Calculated properties

Compound; Space group; System; Method; Remark; Result; experiment
orthorhombic Ti2PbBaO6; #25; +2% axial strain in the [001] direction; DFT (PBEsol); doubtful; mean electron effective mass 0.70 electron masses; -
tetragonal Ga3PAs2; #119; -; DFT (PBE); -; volume 23 Å³ per atom; -
trigonal TaHf5C4; #164; -; MACE-MPA-0 (machine-learned potential); -; volume 15 Å³ per atom; -
CaCN2; R-3m; -; DFT (PBEsol); -; "lattice constant a 3.663 Å; lattice constant c 14.78 Å; density 2.324 g/cm³; mean distance to the nearest neighbour 1.538 Å; shortest distance from C to its first shell of neighbours 1.235 Å; longest distance from C to its first shell of neighbours 1.235 Å"; a = 3.701, c = 14.714 Å (diffraction), density = 2.29 g/cm³ (hexagonal, 298 K)
tetragonal lutetium nickel borocarbide (LuNi2B2C); #139; +3% (001) biaxial strain, out-of-plane dimension fixed; DFT (PBEsol); -; theoretical band gap 0.0 eV; unstrained LuNi2B2C (I4/mmm): band gap = 0 eV (a metal, no gap)
monoclinic MoW3GeSi7; #6; ε_biax = -3% in the (010) plane; DFT (r2SCAN); -; theoretical band gap 0.0 eV; -
trigonal ScGe2SbTe5; #156; ε_biax = -2.4% in the (0001) plane; rev-vdW-DF2; -; "energy relative to the unstrained cell 9.192 meV/atom; mean in-plane stress, positive in tension -2.137 GPa"; -
tetragonal lanthanum oxyfluoride; #129; -1.2% axial strain in the [110] direction; DFT (PBEsol); -; "lowest optical phonon at the zone centre (negative if imaginary) 124.3 cm⁻¹; mean electronic relative permittivity 3.648; long-wavelength refractive index (mean over directions) 1.910"; -